ScGa2 (space group Imma)
functional: DFT-r2SCAN
calculated band-gap energy: 0.00 eV

cubic double perovskite strontium aluminum niobate
functional: DFT-HSE06
calculated band-gap energy: 4.52 eV

MnFe2Co2 (space group No. 166)
functional: DFT-r2SCAN
calculated band-gap energy: 0.00 eV

AsClF4 (space group No. 63)
functional: DFT-HSE06
calculated band-gap energy: 5.40 eV

cubic potassium hexafluorosilicate
functional: DFT-r2SCAN
calculated band-gap energy: 8.60 eV
lab value: optical gap = 9.6 eV (powder, 7.3 K, exciton peak in synchrotron VUV luminescence excitation spectrum)

α-sodium amide (space group No. 70)
functional: DFT-r2SCAN
calculated band-gap energy: 2.40 eV

Na3LiW2O8 (space group No. 166)
functional: DFT-HSE06
calculated band-gap energy: 6.80 eV

Na4SrSeI4 (space group No. 139)
functional: DFT-r2SCAN
calculated band-gap energy: 3.44 eV

InGaTe2 (space group No. 164)
functional: DFT-r2SCAN
calculated band-gap energy: 0.76 eV

Ca4Rh9Pb3B2 (space group No. 187)
functional: DFT-r2SCAN
calculated band-gap energy: 0.00 eV

SrIn2Te2Cl2 (space group No. 156)
functional: DFT-HSE06
calculated band-gap energy: 1.91 eV

beryllium carbonate (space group No. 152)
functional: DFT-HSE06
calculated band-gap energy: 8.05 eV